hexagonal BiTa3S6 in P6_3/mcm (temperature: 300) was studied in Boltzmann equation in r2SCAN, where its mean lattice thermal conductivity at 300 K by the Boltzmann equation in r2SCAN equals 9.04 W/(m K), its lattice thermal conductivity in its worst direction at 300 K by the Boltzmann equation in r2SCAN equals 2.99 W/(m K), its ratio of the best direction's lattice thermal conductivity to the worst's at 300 K by the Boltzmann equation in r2SCAN equals 4.04, its mean width of the phonons, as a share of their frequency, at 300 K by the Boltzmann equation in r2SCAN equals 0.58 % and its share of the lattice thermal conductivity that is tunnelling between modes at 300 K by the Boltzmann equation in r2SCAN equals 1.48 %.

Within r2SCAN, the (31-1) surface of CdZnGe2AsP3 in P1 is found to have a surface energy of 0.8 J/m².

Within r2SCAN, tetragonal SrZnO2 in I-4m2 is found to have a volume of 13 Å³ per atom. Experiment gives SrZnO2 (Pnma) a volume of 13.90 Å³/atom (diffraction).

rhombohedral CdGa4Sb4Se in R3m was studied in strained cells' stresses (r2SCAN+rVV10), where its longitudinal modulus, as AMSET was given it equals 95 GPa.

Cd2GaAsS2 in Pmn21 was studied in r2SCAN+rVV10, where its volume equals 24 Å³ per atom.

Within HSE06, monoclinic CaSnTe2 in Pm is found to have a computed band gap of 0.6 eV.

Within HSE06, tetragonal CuBO2 in I-42d (temperature: 300) is found to have a lattice thermal conductivity in its best direction at 300 K by the Boltzmann equation in HSE06 of 9.31 W/(m K), a mean lattice thermal conductivity with one isotope of each element at 300 K by the Boltzmann equation in HSE06 of 8.86 W/(m K), a share of the heat-carrying phonons' scattering that is by four-phonon collisions at 300 K by the Boltzmann equation in HSE06 of 21.8 %, a free path beyond which half of the heat is carried at 300 K by the Boltzmann equation in HSE06 of 58.2 nm, a lattice thermal conductivity along a at 300 K by the Boltzmann equation in HSE06 of 8.50 W/(m K) and a lattice thermal conductivity along b at 300 K by the Boltzmann equation in HSE06 of 8.50 W/(m K).

orthorhombic Mg2ZnV2O8 in Cmce was studied in HSE06, where its volume equals 11 Å³ per atom.

Within r2SCAN, Li2O2 in R3m is found to have a formation energy of -1.5 eV per atom. Experimentally, Li2O2 (hexagonal, P63/mmc) has a formation enthalpy of -632.62 kJ/mol (298 K).

orthorhombic Ti3Ge in Cmcm was studied in r2SCAN, where its bulk modulus equals 131 GPa.

Within r2SCAN, rhombohedral Ba6Sr3Pb3Cu6Sn6Sb2S32 in R3 (temperature: 300) is found to have a lattice thermal conductivity in its best direction at 300 K by the Boltzmann equation in r2SCAN of 0.45 W/(m K), a mean lattice thermal conductivity with one isotope of each element at 300 K by the Boltzmann equation in r2SCAN of 0.41 W/(m K), a share of the heat-carrying phonons' scattering that is by four-phonon collisions at 300 K by the Boltzmann equation in r2SCAN of 18.3 %, a free path beyond which half of the heat is carried at 300 K by the Boltzmann equation in r2SCAN of 29.3 nm, a lattice thermal conductivity along a at 300 K by the Boltzmann equation in r2SCAN of 0.39 W/(m K) and a lattice thermal conductivity along b at 300 K by the Boltzmann equation in r2SCAN of 0.39 W/(m K).

triclinic Mg4Al11Ge4BN20 in P1 was studied in r2SCAN, where its bulk modulus equals 194 GPa.